DFT results

Fe2PtNi (Pmmm)
functional: DFT (LDA)
net moment: 1.6 μB/atom

cuprite (Cu2O), ε_[111] = -1.5%, uniaxial
functional: PBE+D3
energy relative to the unstrained cell: 0.125 meV/atom
uniaxial stress, positive in tension: -0.139 GPa

rock-salt PbSe (Fm-3m)
functional: r²SCAN+rVV10
shear modulus (Hill average): 31.26 GPa
Young's modulus (Hill average): 79.12 GPa
elastic constant C11: 142.9 GPa
elastic constant C12: 12.88 GPa
elastic constant C44: 18.22 GPa
experiment: shear modulus = 25.3 GPa (rock salt, ultrasonic sound velocity), Young's modulus = 65.2 GPa (300 K, from measured sound speeds, ultrasonic pulse-echo), C11 = 123.7 GPa (300 K), C12 = 19.3 GPa (rock salt, 298 K), C44 = 15.91 GPa (298 K)

MgZnSnSe4 (Aem2)
functional: DFT-PBEsol
energy of formation: -0.6 eV/atom

PbHgS2 (R3m)
functional: revPBE+D3(BJ)
mean electron mass: 0.23 m_e

La3Sc2N5 (C2/m), at 1.5 GPa
functional: DFT-PBEsol
volume: 15 Å³/atom

Zr2RhGa (Pmmm)
functional: WC
density of states within about 0.2 eV of the Fermi level: 0.891 states/eV per atom
mean Fermi velocity: 3.632 10⁵ m/s

AlB2-type TaB2 (P6/mmm)
functional: DFT-r2SCAN
density of states within about 0.2 eV of the Fermi level: 0.321 states/eV per atom
mean Fermi velocity: 9.067 10⁵ m/s

BaMgTe2O7 (Ama2), ε_[100] = -1.5%, uniaxial
functional: DFT-r2SCAN
remark: doubtful
hole mass (harmonic mean over directions): 1.644 m_e

Sn4S5SeTe2 (Cm), +1.5% (010) biaxial strain
functional: DFT-PBEsol
longest distance from Se to its first shell of neighbours: 2.732 Å
strain normal to the (010) plane: -0.743 %

Ga2Al2N3P (Pmm2)
functional: MS2
density of states within about 0.2 eV of the Fermi level: 0.029 states/eV per atom

LuI2 (Fm-3m)
functional: DFT-PBEsol
volume: 33 Å³/atom

Ge3SiC2 (P3m1)
functional: TPSS
density of states within about 0.2 eV of the Fermi level: 0.274 states/eV per atom

HfZrN2 (P-6m2), +3% biaxial strain in the (11-20) plane
functional: PET-MAD-S 1.6 (machine-learned potential)
volume: 12 Å³/atom

GaAl4BN6 (Cm)
functional: PET-OMat-S (machine-learned potential)
energy of formation: -1.1 eV/atom

CuPt-ordered InGaAs2, +4.5% (0001) biaxial strain
functional: DFT-PBEsol
volume: 27 Å³/atom

InAl5Sb6 (P31m), -2.4% biaxial strain in the (10-10) plane
functional: DFT-PBE
hole mass (harmonic mean over directions): 0.191 m_e
energy relative to the unstrained cell: 11.09 meV/atom
mean in-plane stress, positive in tension: -2.384 GPa

MnHg2Ga2 (Fmmm)
functional: MACE-MPA-0 (machine-learned potential)
remark: not the ground state
lowest optical phonon at the zone centre (negative if imaginary): 34.57 cm⁻¹

Al3As2Sb (P3m1)
functional: DFT-PBEsol
transverse speed of sound in a polycrystal: 2.987 km/s
elastic Debye temperature: 339.1 K

zinc-blende SiGe, +0.8% (001) biaxial strain
functional: DFT-PBEsol
density: 3.899 g/cm³
mean distance to the nearest neighbour: 2.406 Å
shortest distance from Ge to its first shell of neighbours: 2.406 Å
longest distance from Ge to its first shell of neighbours: 2.406 Å
strain normal to the (001) plane: -0.607 %

Zn2SnGeO6 (R3)
functional: GW (G0W0@PBE)
theoretical band gap: 3.1 eV

CSi3O8 (Cmmm)
functional: DFT-PBEsol
remark: without LO-TO splitting
top optical phonon: 959 cm-1

Pb2SSe, 2D sheet
functional: revTPSS
remark: doubtful
electron affinity: 3.0 eV

Nb3CN2 (P-3m1)
functional: PET-MAD-S 1.6 (machine-learned potential)
remark: without LO-TO splitting
top optical phonon: 598 cm-1